First-principles data

We ran optB88-vdW on TaWCrC (P-3m1) (-2.4% axial strain in the [0001] direction) and found that its mean atomic volume is 13.0 A^3/atom.
We ran GLLB-SC on ScGa2BP4 (Pm) (at 8 GPa) and found that its effective mass of electrons is 0.52 m₀.
We ran PBE+U on Ni2TlF6 (P42/mnm) and found that its total magnetic moment per atom is 0.00 μ_B/atom.
When β-HgS (F-43m) is calculated with PET-OMat-S (machine-learned potential), the mean atomic volume is 27.0 A^3/atom. As measured, HgS (F-43m) has a volume of 25.05 Å³/atom (diffraction).
When Y2ZrSiO7 (Cm) is calculated with GGA-PBE, the effective mass of electrons is 0.51 m₀.
When PtNi2CoAl2 (P4mm) is calculated with GGA-PBE, the ρ × λ (directional average) is 10.42 10⁻¹⁶ Ω m², the resistivity–mean free path product in the basal plane is 8.621 10⁻¹⁶ Ω m² and the ρ × λ parallel to the c axis is 17.86 10⁻¹⁶ Ω m².
We ran rev-vdW-DF2 on PbNiCl4 (C2/m) (remark: doubtful) and found that its effective mass of electrons is 1.43 m₀.
We ran GFN1-xTB (tight binding) on ordered Si0.5Ge0.125Sn0.375 (R3m) and found that its mean atomic volume is 26.0 A^3/atom.
When a 2D sheet of NbMoTe4 is calculated with GGA-PBE, the vacuum work function is 5.00 eV.
When cubic ZrO2 (Fm-3m) is calculated with HSE06@PBE, the calculated VBM–CBM gap is 5.43 eV. In experiments on ZrO2 (Fm-3m), the band gap is 5.8 eV (cubic fluorite, indirect).
When Cd2HfZrO6 (P4/mmm) is calculated with GGA-PBE, the formation energy from the elements is -2.15 eV/atom.
We ran MACE-MPA-0 (machine-learned potential) on BaSnZr2O6 (P4/mmm) (at 4 GPa) and found that its mean atomic volume is 14.7 A^3/atom.